PET-OMAD-S (machine-learned potential) gives Cl on the Se site in Ge₄SSeTe₂ (Pm, monoclinic) (sublattice concentration 1/4) a substitutional energy of 0.1 eV.
PBEsol predicts that rhombohedral AlGa$_2$InO$_6$ (R3) has an average volume per atom of 10 A^3/atom.
SevenNet-0+D3(BJ) (machine-learned potential) predicts that InGaAl2O6 (Cm) has a Debye temperature from elastic constants of 518.2 K.
PBE gives rhombohedral ZrHf$_4$C$_5$ (R$\bar{3}$m) a lattice parameter a of 3.295 Å and a c-axis lattice parameter of 40.35 Å.
PBEsol gives F substituting for O in K2TaSbO6 (Fm-3m) (1 in 24) a lattice parameter a of 8.018 Å, an average distance from the dopant site to its 2 nearest neighbors of 2.122 Å and a relative change in mean atomic volume of 2.531 %.
r²SCAN+rVV10 gives a sheet of BN a computed largest E$_g$ near the Fermi energy of 5.156 eV and a computed HOMO-LUMO energy gap ΔE$_{HL}$ of 5.156 eV.
r2SCAN predicts that Cd substituting for Cu in SrCuP (P63/mmc) (25% Cd) has an average DOS within approximately ±0.4 eV of the Fermi level of 0.229 states/eV per atom.
HSE06@PBE gives ferroelectric lithium metaniobate (R3c) a computed E$_{gap}$ of 5.5 eV. Experimentally, LiNbO3 (R3c) has a band gap of 4.0 eV (approximate).
PBEsol predicts that hexagonal close-packed lutecium has an average volume per atom of 28 A^3/atom. In experiments on Lu (P63/mmc), the volume is 29.69 Å³/atom (diffraction).
LDA predicts that the (110) facet of tetragonal CuNiTi (I4mm) (4.3-Å-thick slab) has a ⟨d$_{NN}$⟩ of 2.330 Å, a distance between the top and bottom atomic planes of the slab of 2.216 Å and a shortest interatomic distance of 2.309 Å.
r2SCAN predicts that triclinic Zn$_4$Si$_3$GeN$_8$ (P1) has a computed E$_{gap}$ of 3.2 eV.
PET-MAD-S 1.6 (machine-learned potential) predicts that the (100) facet of orthorhombic HfO$_2$ (hafnium dioxide) (Pca2$_1$) (5.2-Å-thick slab) has a surface energy σ of 1.4 J m⁻².
HSE06@PBE predicts that the (010) surface of InGa3N4 (Cm) (6.5 Å film) has a computed minimum direct band gap of 2.349 eV. Measurements on InGa3N4 (alloy, P63mc) find a band gap of 2.55 eV (film, 105 nm, 295 K, optical transmission).
PET-MAD-S 1.6 (machine-learned potential) predicts that the (010) facet of orthorhombic Al$_2$Ti (Cmmm) (12.2-Å-thick slab) has a surface energy σ of 1.7 J m⁻².
PBE predicts that Mn-site Co in cubic OsMnTi$_2$ (Fm$\bar{3}$m) (1 out of 8) has a substitutional energy of -0.6 eV.
PBE+D3(BJ) gives a sheet of LaI3 (R-3) (1 layer) a computed minimum direct band gap of 3.150 eV.